Calculated properties

compound, space group, case, functional, remark, result, measured
ordered LuTa0.5Nb0.5N2O, "Pm, monoclinic", -, HSE06, -, "computed direct gap E_g,dir 3.623 eV", -
S, I4/mmm, -, HSE06+D3(BJ), -, atomic volume 21.1 A^3/atom, "S (Fddd): volume = 26.15 Å³/atom (293 K, diffraction)"
HfNiSi2, "Pmn2_1, orthorhombic", -, PBEsol, without LO-TO splitting, top zone-centre optical mode 416 cm⁻¹, -
Ga3Al2N4Sb, Cm, -, PBEsol, -, a-axis lattice constant 11.12 Å; unit-cell parameter b 3.227 Å; cell length c 8.463 Å; ρ_calc 5.522 g/cc; average nearest-neighbor distance 2.010 Å; cell angle beta (conventional cell) 119.2 °, -
BiSbSe3, "Cm, monoclinic", -, MACE-MPA-0 (machine-learned potential), -, transverse sound velocity v_t of the polycrystalline aggregate 1.216 km/s; elastic Debye temperature θ_D 127.3 K, -
Cu4SnSb, "P4mm, tetragonal", -, SevenNet-l3i5 (machine-learned potential), -, enthalpy of formation 0.00 eV atom⁻¹, -
LiTcO4 (lithium pertechnetate), "Cmcm, orthorhombic", -, PBEsol, -, atomic volume 13.1 A^3/atom, -
La2Ni2O5, "C2/c, monoclinic", -, TM, -, "near-Fermi-level density of states (DOS, window half-width ≈ 0.4 eV) 0.088 states/eV per atom; spin polarization around the Fermi energy -38.77 %; largest local magnetic moment (spin contribution) 1.512 μB", -
CeAsSb, "P4/nmm, tetragonal", -, PBEsol+D3(BJ), doubtful: it includes the strain energy of another functional's geometry, enthalpy of formation -0.92 eV atom⁻¹, -
Cd3BeS3Se, P4/mmm, -, WC, -, "near-Fermi-level density of states (DOS, window half-width ≈ 0.2 eV) 0.139 states/eV per atom", -
ordered Cd0.6Zn0.4S0.4Te0.6, "Imm2, orthorhombic", -, Stillinger-Weber (force field), -, lowest q = 0 optical phonon frequency ν_opt (minus sign if imaginary) 36.44 cm⁻¹, -
Li2HgSnSSe3, Cm, -, PBEsol0, -, "computed direct gap E_g,dir 2.405 eV", -
TaS2 (tantalum disulfide), "Pa-3, cubic", -, rev-vdW-DF2, -, "near-Fermi-level density of states (DOS, window half-width ≈ 0.4 eV) 0.896 states/eV per atom; relative energy E_rel (reference: R-3m structure) 397.4 meV/atom", -
LuGd3Mn2Ga6, "C2/m, monoclinic", -, PBE+U, -, atomic volume 20.1 A^3/atom, -
MgAg5, "P-62m, hexagonal", -, PBEsol, -, atomic volume 16.8 A^3/atom, -
Ge2Se3, "R-3, rhombohedral", -, HSE06, -, "near-Fermi-level density of states (DOS, window half-width ≈ 0.2 eV) 0.454 states/eV per atom", -
CuPbSeF, "P4/nmm, tetragonal", -, PBEsol, -, elastic constant C13 61.54 GPa; elastic constant C33 79.70 GPa; elastic constant C44 21.45 GPa; polycrystalline Poisson's ratio ν (Hill average) 0.365; longitudinal wave velocity of the polycrystalline aggregate 3.452 km/s; transverse sound velocity v_t of the polycrystalline aggregate 1.593 km/s, -
Ba3SnO5, "P-43m, cubic", -, r2SCAN, doubtful: the cell is unstable against strain in DFT, B_0 71 GPa, -
MgLaNi2Sb2, "P-3m1, trigonal", -, WC, -, atomic volume 20.0 A^3/atom, -
SrLaFe2O5, "P4/mmm, tetragonal", -, PBEsol+DMFT, -, largest paramagnetic-state d-shell local moment at long times 4.288 μB; max. d-shell μ_inst 4.346 μB, -
NiTiO3 (nickel titanate), "R32, rhombohedral", -, HSE06, not the ground state, largest local magnetic moment (spin contribution) 1.701 μB, "NiTiO3 (R-3): ordered moment = 2.3 μB (for Ni, neutron diffraction)"
AgTeS2, Pmn21, at 1 GPa, r2SCAN, -, a-axis lattice constant 3.599 Å; unit-cell parameter b 7.459 Å; cell length c 7.183 Å; ρ_calc 5.160 g/cc; average nearest-neighbor distance 2.366 Å; shortest Te–neighbor distance in the first coordination shell 2.316 Å, -
Nb3CoNi2Si3, P3m1, -, PBEsol, "doubtful: the average over energy may be far from the value at the Fermi level itself, and can even change the other way", "near-Fermi-level density of states (DOS, window half-width ≈ 0.2 eV) 0.568 states/eV per atom", -
Ba3SrPb2O8, Amm2, -, HSE06, -, ρ_calc 7.177 g/cc; average nearest-neighbor distance 2.244 Å; a-axis lattice constant 6.079 Å; unit-cell parameter b 6.078 Å; cell length c 13.05 Å; mean Pb-site bond distance (CN = 6) 2.146 Å, -